When Ta3Sn (Pm-3n) is measured, the volume is 18.36 Å³/atom (diffraction). DFT-PBEsol gives Ta3Sn (Pm-3n) a cell volume per atom of 18.2 A^3/atom.

DFT-PBE predicts that TaNb2C3 (P-3m1, trigonal) has a cell volume per atom of 11.3 A^3/atom.

DFT-PBEsol predicts that TaNbP2 (Pc) has a Voigt–Reuss–Hill shear modulus of 123.1 GPa, a Young's modulus (Voigt–Reuss–Hill average) of 309.3 GPa, a maximum zone-centre phonon frequency ω_max of the modelled cell of 416.4 1/cm, a NbP–TaP mixing energy (I41md endmembers as reference) of -1.320 meV/atom, a Voigt-Reuss-Hill Poisson ratio ν_VRH of 0.257 and a polycrystalline longitudinal sound velocity of 6.465 km/s.

DFT (LDA) gives V3MoAl2N2 (P3m1, trigonal) a density of electronic states g(E) within roughly 0.2 eV on either side of the Fermi level of 0.703 states/eV per atom.

PBEsol+D3(BJ) gives half-Heusler LiZnP (at 4 GPa) an average electron effective mass of 0.31 m₀.

DFT-PBEsol predicts that HfOS (P213) (remark: doubtful) has an average nearest-neighbor distance of 2.224 Å.

DFT-PBE gives zincblende GaSb (uniaxial [001] strain of -1%) a strain energy Es of 0.447 meV/atom and a uniaxial stress σ (positive in tension) of -0.491 GPa.

In experiments on unstrained Na2Se (Fm-3m), the density is 2.625 g/cm³ (283 K). DFT-PBEsol gives antifluorite Na2Se ((110) biaxial strain, ε = -2%) a mass density of 2.735 g/cm3, an average nearest-neighbor distance of 2.889 Å, a shortest center-to-vertex distance in the Se coordination polyhedron of 2.889 Å, a maximum distance from Se to its first-shell neighbors of 2.932 Å and a perpendicular strain ε⊥ along the (110) normal of 1.358 %.

DFT (LDA) predicts that CsCl-type CaHg (Pm-3m, cubic) has a density of electronic states g(E) within roughly 0.2 eV on either side of the Fermi level of 0.569 states/eV per atom, an average Fermi velocity of 7.564 10⁵ m/s, a Voigt–Reuss–Hill shear modulus of 25.66 GPa, a Young's modulus (Voigt–Reuss–Hill average) of 65.69 GPa, a C11 of 71.49 GPa and a C12 of 38.83 GPa.

As measured, ZnTe (F-43m) has a volume of 28.22 Å³/atom (diffraction). DFT (LDA) gives zincblende ZnTe a cell volume per atom of 27.0 A^3/atom.

When unstrained Re (P63/mmc) is measured, the volume is 14.71 Å³/atom (diffraction). DFT-PBEsol predicts that hcp Re (P63/mmc, hexagonal) ((0001) biaxial strain, ε = +1.2%) has a cell volume per atom of 14.8 A^3/atom.

In experiments on unstrained LiAl (Fd-3m), the resistivity is 27 μΩ cm (295 K). DFT-PBEsol predicts that β-LiAl (Fd-3m, cubic) (uniaxial [111] strain of -1.5%) has a resistivity ρ at 300 K of 32.7 micro-ohm cm.